With DFT-PBE, we obtain for a neutral W vacancy in Ta2WMoN4 (P-6m2) (32-atom cell) a mean radial shift ⟨Δr⟩ of the defect's first neighbours (negative if inward) of 0.060 Å and a maximum host-atom displacement of 0.195 Å.
Calculations on SnGeSSe (R3m) with PET-OMat-S (machine-learned potential) yield an elastic constant C44 of 27.35 GPa, a Poisson's ratio (Hill) of 0.245, a polycrystalline longitudinal sound velocity of 3.488 km s⁻¹, a speed of sound (shear waves, polycrystal) of 2.027 km s⁻¹ and a Debye temperature from elastic wave velocities of 229.8 K.
Calculations on Ba3HfTi2O9 (Cmm2) with DFT-PBEsol yield an a-axis lattice constant of 5.683 Å, a lattice parameter b of 17.05 Å and a c-axis length of 4.133 Å.
With DFT-PBEsol, we obtain for the (100) surface of PtNiGeSi (P21) (4.9 Å film) (remark: doubtful: it includes the strain energy of another functional's geometry) a surface energy of 0.86 J/m².
Calculations on a (010)-oriented surface of ordered Ga0.5Al0.5N (Cm) (slab thickness = 6.3 Å) with HSE06@PBE yield an E_vac − E_CBM of 3.29 eV.
Calculations on ordered Sn0.5Ge0.25Si0.25 (R3m) with vdW-DF2 (remark: doubtful: it includes the strain energy of another functional's geometry) yield a ΔHf of 0.19 eV/atom.
Calculations on the (11-20) surface of CdZnSeTe (R3m) (6.3 Å film) with Stillinger-Weber (force field) yield a surface energy of 0.64 J/m².
With WC, we obtain for a (11-20)-oriented surface of Mn2SbBi (P-6m2) (slab thickness = 4.2 Å) a work function of 4.37 eV.
In the lab, LaOs4P12 (Im-3) shows a = 8.084 Å (powder). With DFT-PBEsol, we obtain for skutterudite LaOs4P12 an a-axis lattice constant of 8.072 Å.
With DFT-PBE, we obtain for a neutral Rb-site vacancy in CsRbZrCl6 (F-43m) (36-atom simulation cell) a total spin moment ms of the cell of 0.997 Bohr magnetons and a largest atomic spin magnetic moment of 0.021 Bohr magnetons.
With DFT-PBEsol, we obtain for FeCo5 (Cm) an a-axis lattice constant of 9.069 Å, a lattice parameter b of 2.458 Å, a c-axis length of 5.846 Å, a theoretical density of 9.265 g/cm³, an average nearest-neighbour interatomic distance of 2.430 Å and a β angle of the conventional unit cell of 105.4 °.
Calculations on ordered PtS0.5Se1.5 (P2/m) with rev-vdW-DF2 yield a V/N of 20.2 Å³/atom.
Calculations on substitutional Si on the In site (site 2 of 3) in ordered In0.6Al0.4As0.2Sb0.8 (Cm) (substituted fraction x = 1/9) with DFT-PBE yield a calculated highest occupied to lowest unoccupied eigenvalue gap of 0.000 eV.
With DFT-r2SCAN, we obtain for a (010)-oriented surface of VCoSi (Pnma) (slab thickness = 7.0 Å) a work function of 4.80 eV.
With DFT-PBEsol, we obtain for a (100)-oriented surface of ferroelectric orthorhombic ZrO2 (slab thickness = 7.9 Å) a VBM depth below vacuum of 7.34 eV.
Experimentally, GaN (P63mc) has an ionisation energy of 7.5 eV (p-type; sum of electron affinity and band gap). With DFT-r2SCAN, we obtain for a (110)-oriented surface of β-GaN (slab thickness = 4.8 Å) a VBM depth below vacuum of 5.81 eV.
Calculations on substitutional C on the N site (site 1 of 8) in ordered Ge1.5Si1.5N4 (Cc) (substituted fraction x = 1/16) with HSE06@PBE (remark: doubtful) yield a calculated max. energy gap near EF of 2.286 eV.
Calculations on elpasolite (K2NaAlF6) with HSE06@PBE yield a calculated lowest direct band-gap energy E_dir of 9.491 eV.
Calculations on substitutional Al on the Si site (next to 4 Ni) in CoNiSi4 (R-3m) (12.5% Al doping) with DFT-PBE yield an a-axis lattice constant of 3.819 Å, a c-axis length of 37.61 Å, an average distance from the impurity site to the 4 nearest atoms of 2.377 Å and a ΔV_atom/V_atom of 1.478 %.
With MACE-MPA-0 (machine-learned potential), we obtain for the (11-20) surface of SbBN2 (R3m) (8.6 Å film) (remark: doubtful: the cells may differ in a second way, such as a distortion that only some of them made, so their differences needn't come from the stated change) a surface energy of -2.82 J/m².
Calculations on ordered Sn0.5Ge0.5S2 (P3m1) with HSE06@PBE yield a calculated max. energy gap near EF of 1.367 eV and a calculated highest occupied to lowest unoccupied eigenvalue gap of 1.367 eV.
Calculations on Ba3Zr2Nb2O12 (R-3m) with SevenNet-l3i5 (machine-learned potential) yield a G_Hill of 90.65 GPa, a polycrystalline Young's modulus (Hill) of 228.6 GPa, an elastic constant C11 of 274.2 GPa, an elastic constant C12 of 96.77 GPa, an elastic constant C13 of 108.5 GPa and an elastic constant C33 of 258.9 GPa.
Calculations on ordered In0.5Ga0.5AlO3 (Cm) with DFT-PBEsol yield a hole effective mass (harmonic mean over directions) of 2.634 mₑ and a ΔE_mix vs. Cm GaAlO3 and Cm InAlO3 of -26.77 meV atom⁻¹.
Calculations on Hg substituting for Li (site 1 of 2) in Li2SnWO6 (R3) (1 in 8) with DFT-r2SCAN yield an a-axis lattice constant of 5.215 Å, a c-axis length of 13.77 Å, an average distance from the impurity site to the 3 nearest atoms of 2.188 Å and a ΔV_atom/V_atom of 3.863 %.
Calculations on substitutional S on the N site (next to 1 Hf, 4 Ti and 1 Zr) in Hf2ZrTi3N6 (P2/m) (8.33% S doping) with PW91 yield a density of states within about 0.4 eV of the Fermi energy of 0.384 states/eV per atom.
Calculations on a neutral Si-site vacancy in MoGeSi (I4mm) (27-atom simulation cell) with DFT-PBE yield a density of states within about 0.4 eV of the Fermi energy of 0.411 states/eV per atom.
As measured, CsO4Cl (orthorhombic, Pnma) has a formation enthalpy of -103.86 kcal/mol (298 K). With MACE-MPA-0 (machine-learned potential), we obtain for cubic CsO4Cl (F-43m) a ΔHf of -0.84 eV/atom.
With DFT-PBE, we obtain for In2CO (P3m1) a V/N of 17.1 Å³/atom.
With MACE-MPA-0 (machine-learned potential), we obtain for V2CoNi3Sn2 (Pn-3m) (remark: doubtful: the cell and its end members may not have kept one structure) a ΔE_mix vs. Fm-3m VCo2Sn and Fm-3m VNi2Sn of 8.056 meV atom⁻¹.
With DFT-r2SCAN, we obtain for RuCuAl4 (P4/mmm) a density of states within about 0.4 eV of the Fermi energy of 0.351 states/eV per atom.
Calculations on the (11-20) surface of AlBN2 (P3m1) (8.6 Å film) with DFT-r2SCAN yield a VBM depth below vacuum of 5.31 eV.
In the lab, In0.5Al0.5P (alloy, F-43m) shows a smallest direct gap of 2.69 eV (film, 5 K). With DFT-PBE, we obtain for substitutional Ge on the P site (next to 1 Al and 3 In) in CuPt-type In0.5Al0.5P (biaxially strained by -2.4% in the (0001) plane ({111} in cubic notation), 7.14% replaced by germanium) a calculated max. energy gap near EF of 0.707 eV and a calculated highest occupied to lowest unoccupied eigenvalue gap of 0.000 eV.